First-principles data

Task: estimate the DFT (PBEsol) result for PbCd3Te4 (lead cadmium telluride) in #160 (in the PbZn3Te4 lattice).
Answer: calculated bandgap energy 0.62 eV

Q: What does PET-OMAD-S (machine-learned potential) give for Pt3Cu2 in R-3m?
A: The stiffness matrix element C44 is 50.56 GPa, the ν_H is 0.342, the longitudinal acoustic velocity (polycrystalline average) is 4.332 km/s, the aggregate shear-wave velocity V_S is 2.123 km/s and the Debye temperature Θ_D from the average sound velocity is 296.6 K.

Task: estimate the DFT (LDA) result for AlGa in R-3m.
Answer: lowest q = 0 optical phonon frequency ν_opt (minus sign if imaginary) 92.56 cm⁻¹

Task: estimate the r²SCAN+D3(BJ) result for C5FeO5 in C2/c (at 1.5 GPa).
Answer: lattice parameter along the a axis 11.17 angstrom, b lattice parameter 6.442 angstrom, c-axis length 8.770 angstrom, density ρ 2.175 g/cm^3, average distance from each atom to its closest neighbor 1.200 angstrom and maximum distance from O to its first-shell neighbors 1.145 angstrom
In the lab, C5FeO5 (C2/c) shows a = 11.71, b = 6.8, c = 9.28 Å (X-ray diffraction, on the paper's own axes).

Q: What does DFT (LDA) give for Sc6SnGeN in #216?
A: The calculated bandgap energy is 0.00 eV.

Task: estimate the r²SCAN+D3(BJ) result for SPF3 in #62.
Answer: density ρ 2.198 g/cm^3, average distance from each atom to its closest neighbor 1.652 angstrom, lattice parameter along the a axis 8.172 angstrom, b lattice parameter 7.504 angstrom, c-axis length 5.914 angstrom and first-shell ⟨d⟩ at the P site 1.814 angstrom

Task: estimate the r²SCAN+rVV10 result for BaPbTa2Se6 (barium lead tantalum selenide) in #123 (remark: doubtful).
Answer: density of states within about 0.2 eV of the Fermi energy 0.371 states/eV per atom

Task: estimate the HISS result for the Ru-Rh compound Ru5Rh3 in #229 (in the Ru5Co3 lattice).
Answer: density of states within about 0.2 eV of the Fermi energy 0.479 states/eV per atom, DOS spin polarization near E_F -45.42 % and largest local spin magnetic moment μ_spin 2.561 μB

Q: What does PET-MAD-S 1.6 (machine-learned potential) give for Mg2SnS2Te in #139?
A: The formation enthalpy is -0.95 eV/atom.

Task: estimate the OFR2 result for the Zr-Zn-Al compound Zr5Zn4Al in #123.
Answer: atomic volume 18.1 A^3/atom

Q: What does DFT (PBEsol) give for MnAu2Sn in Fm-3m (+1.5% uniaxial strain along [111])?
A: The density of states within about 0.2 eV of the Fermi energy is 0.316 states/eV per atom, the mean Fermi speed is 7.835 10⁵ m/s, the DOS spin polarization near E_F is -36.26 %, the largest local spin magnetic moment μ_spin is 3.903 μB, the MCA energy (positive for easy-axis anisotropy) is 0.039 meV atom⁻¹ and the uniaxial magnetocrystalline anisotropy constant K_u (positive for easy axis) is 0.344 MJ/m³.

Task: estimate the DFT (PBEsol) result for the Cu-Zn compound Cu4Zn5 in #139.
Answer: atomic volume 12.5 A^3/atom